At the MACE-MPA-0 (machine-learned potential) level, VRuSi (F-43m) (on the lattice of VNiSi) (remark: without LO-TO splitting) shows a highest Γ-point phonon frequency of 377 cm⁻¹. At the PBE+D3(BJ) level, tetragonal I2 Lu1 O2 Sc1 (No. 99) (same cell size and shape as LuScO2Br2) (remark: without LO-TO splitting) shows a highest Γ-point phonon frequency of 593 cm⁻¹. According to SevenNet-l3i5 (machine-learned potential), tetragonal Fe7 Pd6 Pt1 (No. 123) (remark: without LO-TO splitting) has a highest Γ-point phonon frequency of 326 cm⁻¹. At the PBEsol level, K2PtCl6-type Rb2TeCl6 (remark: without LO-TO splitting) shows a highest Γ-point phonon frequency of 289 cm⁻¹. As measured, it has a highest zone-centre phonon of 300 cm⁻¹ (powder, Raman). According to MACE-MPA-0 (machine-learned potential), rhombohedral Co9 Ta2 W1 (No. 160) (remark: without LO-TO splitting) has a highest Γ-point phonon frequency of 280 cm⁻¹. According to PBEsol, an atomically thin sheet of Ga1 Te1 (biaxial in-plane strain ε = +1%) (remark: without LO-TO splitting) has a highest Γ-point phonon frequency of 286 cm⁻¹. At the GFN1-xTB (tight binding) level, hexagonal Si1 Sn1 (No. 186) (remark: without LO-TO splitting) shows a highest Γ-point phonon frequency of 361 cm⁻¹. At the MACE-MPA-0 (machine-learned potential) level, monoclinic Nb1 O8 Ta1 Y2 (No. 5) (+0.75% uniaxial strain parallel to [001]) (remark: without LO-TO splitting) shows a highest Γ-point phonon frequency of 772 cm⁻¹.